DFT results

Q: What does GGA-PBE give for ZrHf2C3 (P-3m1, trigonal)?
A: The a-axis lattice constant is 3.303 angstrom, the unit cell dimension c is 8.093 angstrom, the D_calc is 10.52 g/cc, the average distance from each atom to its closest neighbor is 2.332 angstrom and the shortest interatomic distance is 2.328 angstrom.

Q: What does GGA-PBE give for a carbon substitutional on nitrogen in LaN3O6 (R3m, rhombohedral) (doped with 16.7% carbon)?
A: The net μ_spin per cell is 1 μB and the maximum spin magnetic moment on a single atom is 0.307 μB.

Q: What does PBE+D3(BJ) give for a germanium substitutional on arsenic in RhAsI (P3m1, trigonal) (1 out of 9)?
A: The a-axis lattice constant is 3.784 angstrom, the unit cell dimension c is 5.325 angstrom, the ⟨dNN⟩ (dopant site, 3-fold coordination) is 2.434 angstrom and the volumetric strain based on volume per atom is 0.299 %.

Task: estimate the LDA result for Zn3Si2GeN6 (P31m, trigonal) (remark: doubtful: it includes the strain energy of another functional's geometry).
Answer: formation enthalpy -0.66 eV/atom

Q: What does GGA-PBE give for the Ge3Si3C2(11-20) surface (P3m1, trigonal) (8.4 Å thick film)?
A: The calculated energy band gap is 0.00 eV.

Q: What does LDA give for a free-standing 2D crystal of Ga6Te2SeS3?
A: The electron affinity (EA) is 4.11 eV.

Q: What does GGA-PBE give for In4Ga4AsP7 (Pm)?
A: The average volume per atom is 23.9 Å³ per atom.

Q: What does r²SCAN give for Re substituting for Mo (next to 2 S and 4 Te) in Mo2S3Te (Imm2) (1 in 8)?
A: The calculated largest spacing between adjacent energy levels near the Fermi level is 0.619 eV and the calculated ε(lowest unoccupied) − ε(highest occupied) is 0.000 eV.

Task: estimate the SevenNet-0 (machine-learned potential) result for MgScGaO4 (R3m).
Answer: formation enthalpy -2.73 eV/atom

Task: estimate the GGA-PBE result for a (001) film of TiAl4 (about 10 Å thick ({310} on the underlying cubic axes)).
Answer: a-axis lattice constant 3.277 angstrom, b 9.759 angstrom, average distance from each atom to its closest neighbor 2.720 angstrom and separation of the outermost nuclei along the surface normal 8.662 angstrom

Experiment gives MoWSe4 (alloy, P63/mmc) a smallest direct gap of 1.56 eV (optical absorption at room temperature).
Task: estimate the r²SCAN+D3(BJ) result for MoWSe4 (C2/m, monoclinic).
Answer: calculated minimum direct energy gap 1.445 eV

Task: estimate the MACE-MPA-0 (machine-learned potential) result for a neutral missing carbon atom in Zr4CN3 (R-3m, rhombohedral) (32-atom cell, chemical potentials of the pure elements).
Answer: E_f 1.97 eV

Q: What does r²SCAN+rVV10 give for a free-standing 2D crystal of β-H2NiO2 (2-layer)?
A: The electron effective mass m* is 0.72 m0.

Task: estimate the SCAN result for a sheet of Sn2ZrPtS8.
Answer: electron affinity (EA) 5.36 eV

Task: estimate the mBJ result for a neutral native aluminum interstitial in W2AlLiO8 (P2, monoclinic) (24-atom supercell).
Answer: net μ_spin per cell 1 μB and maximum spin magnetic moment on a single atom 0.460 μB

Q: What does r²SCAN give for the (110) surface of VGeSi (F222) (8.2 Å film)?
A: The electron work function is 4.39 eV.

Q: What does GGA-PBEsol give for Ga2Sr (P6/mmm, hexagonal)?
A: The density of states within about 0.4 eV of the Fermi energy is 0.453 states/eV per atom.

Task: estimate the SCAN result for Sr3CaSi8 (C222) (remark: doubtful: it includes the strain energy of another functional's geometry).
Answer: ΔE_mix vs. I41/amd SrSi2 and I41/amd CaSi2 5.030 meV per atom

Task: estimate the vdW-DF-cx result for a sheet of gamma-In2S3 (P-3m1) (1 layer).
Answer: electron affinity (EA) 5.91 eV

Q: What does GGA-PBEsol give for the NiCo(11-20) surface (P-6m2, hexagonal) (4.9 Å thick film)?
A: The density of states within about 0.2 eV of the Fermi energy is 1.430 states/eV per atom, the spin polarization ratio near the Fermi energy is -76.06 % and the maximum spin magnetic moment on a single atom is 1.978 μB.

Task: estimate the r²SCAN result for a neutral missing strontium atom in SnHfSr2O6 (C2/m, monoclinic) (30-atom cell, chemical potentials of the pure elements).
Answer: E_f 9.91 eV

In experiments on MoCaO4 (I41/a), the volume is 12.98 Å³/atom (diffraction).
Task: estimate the LDA result for MoCaO4 (I41/a, tetragonal).
Answer: average volume per atom 12.2 Å³ per atom

Q: What does LDA give for a neutral missing arsenic atom (site 3 of 6) in Al3Ga2InAs6 (Pm, monoclinic) (24-atom cell, chemical potentials of the pure elements) (remark: doubtful: it includes the strain energy of another functional's geometry)?
A: The E_f is 3.01 eV.

Q: What does r²SCAN give for an arsenic substitutional on silicon (next to 1 Ge, 4 Si, 3 V and 2 W) in W3VGe2Si6 (C2/m, monoclinic) (1 out of 18) (remark: doubtful: it includes the strain energy of another functional's geometry)?
A: The energy of substitution is 0.52 eV.

Q: What does revPBE give for the PdLaKO3(100) surface (C2/m, monoclinic) (19.6 Å thick film)?
A: The calculated energy band gap is 0.33 eV.

Task: estimate the GGA-PBE result for a neutral silicon-on-tin antisite defect in Sn3SiGe4 (P-43m, cubic) (32-atom cell, chemical potentials of the pure elements).
Answer: E_f 0.15 eV

Task: estimate the LDA result for the ZnMgO2(010) surface (Cmmm, orthorhombic) (7.7 Å thick film).
Answer: surface formation energy 3.47 J m⁻²

Q: What does LDA give for a free-standing 2D crystal of 3R-NbS2 (1 ML) (remark: doubtful: it includes the strain energy of another functional's geometry)?
A: The formation enthalpy is -1.18 eV/atom.

Q: What does GGA-PBEsol give for AgAu3 (C2/m, monoclinic)?
A: The a-axis lattice constant is 9.569 angstrom, the b is 2.860 angstrom and the unit cell dimension c is 5.008 angstrom.

In the lab, Al3Zr (phase not stated) shows a work function of 3.31 eV (1400 K, approximate).
Q: What does r²SCAN give for the tetragonal Al3Zr(100) surface (6.0 Å thick film)?
A: The electron work function is 4.37 eV.

Task: estimate the EAM (force field) result for the AuPd(110) surface (Pm-3m, cubic) (6.8 Å thick film).
Answer: surface formation energy 1.24 J m⁻²

Q: What does r²SCAN give for Cd substituting for Ag in Pt3Ag2 (C2/m) (25% Cd)?
A: The density of states within about 0.4 eV of the Fermi energy is 0.680 states/eV per atom.